BaIrIn2 (Cmcm, No. 63) | HSE03+SOC | density of states within about 0.2 eV of the Fermi level: 0.470 states/eV per atom
La8GeSe7 (I4/mmm, No. 139), S at the Se position (site 2 of 2), 1 out of 14 | PBEsol | substitution energy: -0.4 eV
ZrS3 (P21/m), sheet, 2 layers | GLLB-SC | calculated band gap: 2.2 eV; vs measured: bulk ZrS3 (P21/m): band gap 2.0 eV (roughly, at an unstated temperature)
MnAl2Ga (P42/mnm, No. 136) | vdW-DF2 | density of states within about 0.4 eV of the Fermi level: 0.319 states/eV per atom | spin polarisation near the Fermi level: 35.03 % | largest spin moment on one atom: 1.005 μB
Ca4GeSe5 (I4, No. 79), neutral H interstitial, supercell of 30 atoms | PBEsol (remark: doubtful) | calculated widest gap near the Fermi level: 0.533 eV
MgTa2Pd9 (P4/mmm, No. 123) | r²SCAN+D3(BJ) | density of states within about 0.4 eV of the Fermi level: 0.429 states/eV per atom
ε-FeSi-type nickel monosilicide, Co at the Si position, 1 out of 16 | rMS-RPBEl | density of states within about 0.4 eV of the Fermi level: 0.342 states/eV per atom
HfZr2TiS8 (P1), Se substituting for S (site 8 of 8), 1 in 16 | r²SCAN+D3(BJ) | lattice constant a: 3.610 Å | lattice constant b: 6.251 Å | lattice constant c: 12.21 Å | mean distance from the doped site to its 3 nearest neighbours: 2.661 Å | change in volume per atom: 0.716 %
ZnSe (zinc selenide) (P42/mnm, No. 136) | vdW-DF-cx | volume: 25 Å³/atom; vs measured: ZnSe (F-43m): volume 22.76 Å³/atom (diffraction)
In2Ga3As3Sb2(010) surface (Cm, No. 8), 4.2 Å thick film | HSE06 | ionization energy: 5.4 eV
YSc2GaN (P4/mmm, No. 123), neutral Y-on-Sc antisite defect, supercell of 30 atoms | r²SCAN | density of states within about 0.4 eV of the Fermi level: 0.441 states/eV per atom
YCu4As2(100) surface (P42/mnm, No. 136), 3.7 Å thick film | PBEsol | surface energy: 1.3 J/m2
CsH2N, film, in (110) orientation,, about 10 Å thick, orientation given in the ordered crystal's axes, with lithium in place of the outermost hydrogen | optB88-vdW | calculated smallest direct gap: 0.418 eV
Zn2Al3 (P-3m1, No. 164), neutral Zn-on-Al antisite defect (next to 6 Al and 6 Zn), supercell of 35 atoms | PBEsol | density of states within about 0.4 eV of the Fermi level: 0.369 states/eV per atom
SrCaInN (Cmcm), (110) surface, 10.6 Å film | BLYP | work function: 2.4 eV
MgCuP (P-62m), (10-10) surface, 16.3 Å film | PBEsol | calculated band gap: 0.0 eV
Mg2Cd2S3Te(11-20) surface (P3m1, No. 156), 6.3 Å thick film | r²SCAN | electron affinity: 3.3 eV
Mg2Ga (P-62m, No. 189) | PBEsol | energy of formation: -0.1 eV/atom; vs measured: Mg2Ga (P-62c): formation enthalpy -27.2 kJ/mol (derived from measured fusion and liquid mixing enthalpies, fusion and mixing calorimetry)
Co3Ag (P-6m2, No. 187) | MACE-MPA-0 (machine-learned potential) (remark: without LO-TO splitting) | top optical phonon: 229 cm-1
ZrNi2Si2 (I4/mmm, No. 139), Ga at the Si position, 25% Ga substitution | r²SCAN | lattice constant a: 3.776 Å | lattice constant c: 9.718 Å | mean distance from the doped site to its 5 nearest neighbours: 2.336 Å | change in volume per atom: 2.164 %
Ru2NiCu (P4/mmm, No. 123) | PBEsol | density of states within about 0.2 eV of the Fermi level: 1.147 states/eV per atom | mean Fermi velocity: 3.281 10⁵ m/s | shear modulus (Hill average): 93.76 GPa | Young's modulus (Hill average): 251.2 GPa | elastic constant C11: 355.7 GPa | elastic constant C12: 250.0 GPa
SnGe3SeTe3 (R3m, No. 160) | r²SCAN | lattice constant a: 4.192 Å | lattice constant c: 44.07 Å
Ti2RhC (R-3m), neutral Rh vacancy, 28-atom cell, from the pure elements | PET-OMAD-S (machine-learned potential) | defect formation energy: 2.3 eV
gahnite (zinc aluminate), Au at the Al position, 1 out of 16 | r²SCAN+rVV10 | net spin moment of the cell: 2 μB | largest spin moment on one atom: 0.892 μB
TaMo2 (I4/mmm, No. 139) | TPSS | density of states within about 0.4 eV of the Fermi level: 0.474 states/eV per atom
BaScSi (P4/nmm), (100) surface, 7.2 Å film | HSEsol (remark: doubtful: it includes the strain energy of another functional's geometry) | surface energy: 0.9 J/m2
La2C2N4ClF (Pm, No. 6) | r²SCAN (remark: doubtful) | hole mass (harmonic mean over directions): 2.976 m_e
Hf4Rh3Zn(100) surface (I4/mmm, No. 139), 4.6 Å thick film | r²SCAN+SOC | work function: 4.0 eV
ScRhGaAl4 (P4/mmm, No. 123), neutral Al vacancy defect, 28-site supercell, all Δμ = 0 relative to the elemental phases | r²SCAN+SOC | defect formation energy: 1.9 eV
Ta3NbW8 (P3m1, No. 156) | HSE06 | density of states within about 0.4 eV of the Fermi level: 0.411 states/eV per atom
NbPt6Sn (P4/mmm, No. 123), neutral Sn vacancy defect, 32-site supercell, all Δμ = 0 relative to the elemental phases | r²SCAN | defect formation energy: 0.6 eV
NiCuTe (F-43m), (110) surface, 6.1 Å film | HSE06 | work function: 4.9 eV